Calculated properties

rock salt NTi; DFT-LDA; bulk modulus B0 324 GPa; vs observed: bulk modulus = 277 GPa
tetragonal C₂InSc₆Zn (#123); DFT (PBE); density of states within about 0.2 eV of the Fermi energy 0.771 states/eV per atom
orthorhombic Mg₇N₆Si (#72), (001) biaxial strain, ε = -0.8%; DFT (PBE); longest N bond length in the first coordination shell 2.227 Å; out-of-plane strain ε⊥ for the (001) orientation 0.801 %
monoclinic Mo₅N₆Nb (#12), -1.5% axial strain in the [001] direction; r2SCAN meta-GGA; lattice constant a 12.44 Å; b 2.880 Å; cell length c 7.449 Å; crystal density 9.033 g/cm3; mean nearest-neighbour distance 2.153 Å; minimum first-shell distance around Mo 2.132 Å
cubic Br₃CsPb; r2SCAN meta-GGA; volume per atom 42.0 Å³ per atom; vs observed: volume = 40.45 Å³/atom (diffraction)
orthorhombic CoFeNiPd (#47); DFT-LDA; density of states within about 0.2 eV of the Fermi energy 0.779 states/eV per atom; mean carrier speed at the Fermi energy 3.332 10⁵ m/s; spin polarization P close to the Fermi level -58.51 %; maximum local spin moment 2.772 μB
trigonal Mg₂O₄Si (#164); DFT (PBE); volume per atom 10.8 Å³ per atom; vs observed: Mg2O4Si (Pnma): volume = 10.34 Å³/atom (diffraction)
antiperovskite InLu₃N; DFT (PBE); crystal density 10.59 g/cm3; mean nearest-neighbour distance 2.534 Å; lattice constant a 4.681 Å; mean bond length between the Lu site and its 2 nearest neighbours 2.340 Å; vs observed: a = 4.671 Å (experimental value quoted from earlier work)
trigonal AlGa₂N₆Sc₃ (#156), (0001) biaxial strain, ε = +1.5%; DFT (PBE); lattice constant a 3.409 Å; cell length c 15.72 Å; crystal density 4.044 g/cm3; mean nearest-neighbour distance 2.003 Å; minimum first-shell distance around N 1.913 Å; longest N bond length in the first coordination shell 2.154 Å
Ba2BiSbO6 (Fm-3m), +2.4% biaxial strain in the (001) plane, other dimensions held; r2SCAN meta-GGA; electron effective mass m* 0.32 m₀
GePbCSn (P3m1); DFT (PBE) (remark: without LO-TO splitting); maximum zone-center phonon frequency (no LO-TO splitting) 561 cm^-1
rhombohedral GeMgN₂ (#160); DFT-LDA; bulk modulus B0 149 GPa
WMoN2 (P3m1), -3% biaxial strain in the (10-10) plane; r2SCAN meta-GGA (remark: doubtful: the average over energy may be far from the value at the Fermi level itself, and can even change the other way); density of states within about 0.2 eV of the Fermi energy 0.619 states/eV per atom
Bi3SbPO4Cl (Cm); DFT (PBE); volume per atom 19.2 Å³ per atom
L10 FePd (#123); BLYP; density of states within about 0.2 eV of the Fermi energy 0.639 states/eV per atom; mean carrier speed at the Fermi energy 4.728 10⁵ m/s; spin polarization P close to the Fermi level -60.62 %; maximum local spin moment 2.925 μB; vs observed: ordered moment = 3.01 μB (for Fe, extrapolated from room temperature to 0 K, by neutron diffraction)
orthorhombic GaGeLu (#74); DFT (PBE); density of states within about 0.2 eV of the Fermi energy 0.400 states/eV per atom